Calculated properties

Compound  Symmetry  Case  expt.  Theory  Remark  Result
ScMn3Ni8  P3m1  Fe dopant on a Mn site (next to 3 Mn, 12 Ni and 1 Sc), sublattice concentration 1/9  -  PBEsol  -  density of states within about 0.4 eV of the Fermi energy 0.969 states/eV per atom; electron spin polarization in an energy window around EF -37.93 %; total magnetization of the cell 42.3 μB; maximum local spin moment 3.649 μB
Hf3Ti3C2N4  P4mm  O dopant on a N site (site 3 of 4), sublattice concentration 1/16  -  SevenNet-0 (machine-learned potential)  -  ΔE_sub -1.24 eV
(11-20)-oriented RuCo3 surface  P-6m2  t_film = 6.4 Å  -  r²SCAN  -  calculated energy gap 0.00 eV
FrCdI3  C2/m  (001) surface, 12.2 Å film  -  HSE06  -  calculated energy gap 4.12 eV
Sr3Pd2As3  P2_1/m  neutral Pd vacancy, supercell of 32 atoms  -  r²SCAN  -  average nearest-neighbor outward relaxation at the defect site 0.072 Å; maximum change in position of a host atom 0.195 Å
Ag4SnBi  F-43m  -  -  r²SCAN  -  density of states within about 0.4 eV of the Fermi energy 0.324 states/eV per atom
Ta3Te4  P63/m  -  -  r²SCAN  -  ΔEf -0.34 eV/atom
Cd2P3I  C2/c  -  band gap 1.74 eV (powder)  optB86b-vdW  -  calculated energy gap 1.06 eV
ScGe  I41/amd  (001) surface, 10.0 Å film  -  AM05  -  work function φ 2.43 eV
HfZrTaSi6  P2  neutral Zr vacancy, supercell of 36 atoms  -  LDA  -  density of states within about 0.4 eV of the Fermi energy 0.348 states/eV per atom
Ni2Sn3  -  (0001) film, about 11 Å thick, with Pd for the outermost Ni  -  PBEsol  -  average nearest-neighbor distance ⟨dNN⟩ 2.537 Å; vertical distance between the top and bottom atoms 10.62 Å; dNN between a substituted site and the rest of the film 2.532 Å
ScMnAsO  P4/nmm  neutral native Sc interstitial, supercell of 32 atoms  -  LDA  doubtful  total magnetization of the cell 13.71 μB
FePdNi4  C2/m  -  -  HSE06  -  total magnetic moment per atom 1.15 μB/atom
WMo2Te6  P-6m2  -  -  LC-ωPBE  -  calculated widest gap in the density of states around EF 5.261 eV; calculated E_gap (HOMO-LUMO) 5.261 eV
wurtzite GaP  P6_3mc  Ir dopant on a Ga site, sublattice concentration 1/18  GaP (P63mc): band gap 2.19 eV (nanostructure, film, 10 K, photoluminescence excitation)  HSE06  doubtful  calculated widest gap in the density of states around EF 0.802 eV
Ir3Rh5  P4/mmm  (110) surface, 7.6 Å film  -  r²SCAN  -  surface energy σ 2.94 J/m²
Ca2AuCu  P4/mmm  Ag dopant on a Cu site, sublattice concentration 1/8  -  HSE06  -  density of states within about 0.4 eV of the Fermi energy 0.571 states/eV per atom
RbAu2PSe4  I222  -  -  GAM  -  average electron effective mass 0.33 m0
Ca5Mg  P-62m  neutral native Mg interstitial, Ca-rich limit, 36-atom supercell  -  r²SCAN  -  formation energy E_f 0.85 eV
RuI3  P6_3/mcm  -  -  r²SCAN  doubtful: a missing or small moment may come from starting with too little spin, or none  density of states within about 0.4 eV of the Fermi energy 0.871 states/eV per atom
CdZn5Te6  R3  Ag dopant on a Zn site (site 3 of 3), sublattice concentration 1/20  -  r²SCAN  -  lattice parameter along the a axis 7.562 Å; length of lattice vector c 21.60 Å; mean dopant–neighbour distance over the 4 closest atoms 2.739 Å; lattice volume change on a per-atom basis 0.354 %
Ba3As2S8  P-3m1  -  -  HSE06  -  calculated energy gap 2.38 eV
Ba6Pt2Au  P-31m  -  -  PET-MAD-S 1.6 (machine-learned potential)  -  stiffness matrix element C44 7.60 GPa; VRH Poisson's ratio 0.316; longitudinal wave velocity of the polycrystalline aggregate 2.308 km/s; transverse sound velocity vt of the polycrystalline aggregate 1.197 km/s; ΘD (elastic) 111.6 K
IrNi6Cu3Ag2  Immm  -  -  PBEsol+DMFT  -  maximum PM-phase persistent d-shell moment 0.315 μB; maximum instantaneous local moment of a d shell 1.024 μB; mass enhancement m*/m 1.956
thortveitite-type Cd2V2O7  -  -  Cd2V2O7 (P-1): volume 12.79 Å³/atom (296 K, diffraction)  PET-OMAD-S (machine-learned potential)  -  mean atomic volume 14.0 Å³/atom
CrNi7  P-6m2  Ag dopant on a Ni site (site 1 of 3), sublattice concentration 1/21  -  PBEsol  -  density of states within about 0.4 eV of the Fermi energy 1.761 states/eV per atom; electron spin polarization in an energy window around EF 21.82 %; maximum local spin moment 1.278 μB
ZrNbSn  I4/mmm  -  -  r²SCAN  -  density of states within about 0.2 eV of the Fermi energy 0.523 states/eV per atom
cubic TiAl3  -  Co dopant on a Ti site, sublattice concentration 1/8  -  MVS  -  density of states within about 0.4 eV of the Fermi energy 0.428 states/eV per atom
(11-20)-oriented RuTlF6 surface  R-3m  t_film = 3.8 Å  -  optPBE-vdW  doubtful: it includes the strain energy of another functional's geometry  surface energy σ 0.21 J/m²
Cs4CdZnPb2  C2/m  Ag dopant on a Cd site, sublattice concentration 1/4  -  PBEsol  doubtful: the moment doesn't fit the electron count, so bands are partly filled on this k-mesh  calculated widest gap in the density of states around EF 0.299 eV; calculated E_gap (HOMO-LUMO) 0.000 eV
Pt4Au5  I4/mmm  -  -  AM05  -  calculated energy gap 0.00 eV
K2NiO2  -  slab model of the (110) surface, ~11 Å thick, outermost Ni replaced by Fe  -  r²SCAN  -  IP 3.46 eV